First-principles data

According to BLYP, cubic GeTiO4 (F-43m) (in the GeSiO4 lattice) (remark: doubtful) has an electron band mass of 0.74 m0.

According to DFT-PBEsol, tetragonal In5CuSe8 (P-42m) (+1% equibiaxial strain in (001)) has an a-axis lattice constant of 5.809 Å, a length of lattice vector c of 11.31 Å, a theoretical density of 5.524 g/cm³, a mean nearest-neighbor separation of 2.528 Å, a minimum distance from Cu to its nearest neighbors of 2.416 Å and a longest Cu–neighbour distance in the first coordination sphere of 2.416 Å.

At the DFT-PBEsol level, Ga2AlSb3 (P3m1) (+2% biaxial strain in the (10-10) plane) shows a length of lattice vector c of 21.77 Å, a theoretical density of 4.982 g/cm³, a mean nearest-neighbor separation of 2.659 Å, a minimum distance from Sb to its nearest neighbors of 2.656 Å, a longest Sb–neighbour distance in the first coordination sphere of 2.714 Å and an out-of-plane strain ε_⊥ for the (10-10) orientation of -1.123 %.

According to PET-MAD-S 1.6 (machine-learned potential), hexagonal VNb4C2N3 (P-6m2) (uniaxially strained by -1.5% along [11-20]) has a strain energy E_s of 3.418 meV/atom and a uniaxial stress (tension positive) of -6.959 GPa.

According to PW91, trigonal Al2ScLaO6 (P-3m1) has a hole effective mass m_h* harmonically averaged over directions of 1.757 m0.

According to DFT-PBEsol, trigonal Al3Ag2Co (P3m1) has a net magnetic moment μ of 0.08 Bohr magnetons per atom.

According to WC, Al3P2As (I-4m2) (remark: without LO-TO splitting) has a highest phonon wavenumber at q = 0 (without LO–TO splitting) of 437 cm^-1.

According to DFT-PBEsol, HfW3O8 (P2/m) has a D(E) averaged from about 0.4 eV below to about 0.4 eV above E_F of 0.368 states/eV per atom.

According to PBE+SOC, hexagonal Ru3LaSi2 (P6/mmm) (under biaxial strain of +2% in the (10-10) plane, other dimensions fixed) has a D(E) averaged from about 0.2 eV below to about 0.2 eV above E_F of 1.005 states/eV per atom.

At the PBE+D3(BJ) level, hexagonal ReHfS2Se2 (P-6m2) shows a theoretical density of 7.893 g/cm³, a mean nearest-neighbor separation of 2.530 Å, an a-axis lattice constant of 3.425 Å, a length of lattice vector c of 12.15 Å and a mean distance between the hafnium site and the 6 closest atoms of 2.633 Å.

In experiments on unstrained BN (F-43m), the volume is 5.91 Å³/atom (diffraction). According to PET-MAD-S 1.6 (machine-learned potential), w-boron nitride (P63mc) (+3% equibiaxial strain in (0001)) has an atomic volume of 6.2 Å³/atom.

According to DFT-PBE, MgSeO4 (Cmcm) has an atomic volume of 12.8 Å³/atom.

At the r2SCAN+rVV10 level, monoclinic Sn2Si2CGe3 (Pm) shows a calculated electronic band gap of 0.00 eV.

At the DFT-PBEsol level, tetragonal ordered Mg0.5Cd0.5Te (I-42d) (uniaxially strained by +1% along [001]) shows a strain averaged over the two transverse directions of -0.407 %.

At the DFT (LDA) level, cubic Cd3Zr (Pm-3m) shows a formation energy per atom of -0.17 eV per atom.

According to DFT-PBE, cubic Zn3V (Pm-3m) has a D(E) averaged from about 0.2 eV below to about 0.2 eV above E_F of 0.473 states/eV per atom, a Fermi velocity averaged over the Fermi surface of 3.734 10⁵ m/s, a VRH shear modulus G of 74.68 GPa, a polycrystalline Young's modulus (Hill) of 186.6 GPa, an elastic stiffness constant C11 of 186.3 GPa and an elastic stiffness constant C12 of 92.85 GPa.

According to DFT-PBEsol, a 2D sheet of Ge4S2SeTe has a calculated minimum direct band gap of 0.920 eV.

At the DFT-PBE level, NaSc2AuO4 (C2/m) (-2.4% uniaxial strain along [100], other dimensions held) shows a strain energy E_s of 8.167 meV/atom and a uniaxial stress (tension positive) of -7.456 GPa.

When RbBr (Fm-3m) is measured, the volume is 40.65 Å³/atom (diffraction). At the CHGNet 0.3.0 (machine-learned potential) level, rock-salt RbBr (Fm-3m) shows an atomic volume of 44.0 Å³/atom.

At the DFT-r2SCAN level, Sc2YN3 (Immm) shows a hole effective mass m_h* harmonically averaged over directions of 0.366 m0.

At the DFT-PBEsol level, orthorhombic InAlTi6C2 (Pmma) (+3% equibiaxial strain in (100)) shows a longest Al–neighbour distance in the first coordination sphere of 3.002 Å and an out-of-plane strain ε_⊥ for the (100) orientation of -1.689 %.

According to MACE-MPA-0 (machine-learned potential), tetragonal Ru2K3OBr10 (I4/mmm) has an atomic volume of 32.8 Å³/atom.

According to DFT-PBEsol, orthorhombic TiTa2ZrSi4 (Pmm2) has a D(E) averaged from about 0.2 eV below to about 0.2 eV above E_F of 0.538 states/eV per atom.

At the DFT-PBE level, CaCu2O2 (I41/amd) shows a lowest zone-center optical phonon frequency (negative if imaginary) of -27.26 cm^-1, an ε_∞ (isotropic average) of 6.410 and an orientationally averaged refractive index in the long-wavelength limit of 2.532.

According to PBE+D3(BJ), hexagonal ReTi2WS8 (P-6m2) (remark: doubtful) has a D(E) averaged from about 0.4 eV below to about 0.4 eV above E_F of 0.368 states/eV per atom, a spin polarization near the Fermi level of 12.37 % and a highest spin magnetic moment among all atomic sites of 0.369 Bohr magnetons.

At the MACE-MPA-0 (machine-learned potential) level, trigonal MoNbN2 (P-3m1) shows a formation energy per atom of -0.66 eV per atom.

According to DFT-PBE, Y2Cr17C3 (R-3m) has a formation energy per atom of 0.01 eV per atom.

At the DFT-r2SCAN level, rhombohedral ZnSiN2 (zinc silicon nitride) (R-3m) shows an a-axis lattice constant of 2.821 Å, a length of lattice vector c of 14.91 Å, a theoretical density of 5.889 g/cm³, a mean nearest-neighbor separation of 1.986 Å, a minimum distance from Si to its nearest neighbors of 1.915 Å and a longest Si–neighbour distance in the first coordination sphere of 1.915 Å.

At the DFT-PBEsol level, cubic Li3Ge (Fm-3m) shows an elastic stiffness constant C44 of 44.84 GPa and a Hill-averaged Poisson ratio of 0.212.

According to PET-OMAD-S (machine-learned potential), tetragonal Al2YLaO6 (I-42m) (under biaxial strain of +3% in the (100) plane, other dimensions fixed) has a strain energy E_s of 26.12 meV/atom and an average in-plane stress (tensile positive) of 12.53 GPa.

In the lab, unstrained Si3N4 (P63/m) shows a volume of 10.40 Å³/atom (295 K, diffraction). According to DFT (LDA), willemite-II silicon nitride (-2% equibiaxial strain in (001)) has an atomic volume of 9.3 Å³/atom.

Measurements on TiO2 (phase not stated) find a band gap of 3.0 eV (298 K). According to revPBE, fluorite TiO2 (Fm-3m) has a calculated electronic band gap of 1.22 eV.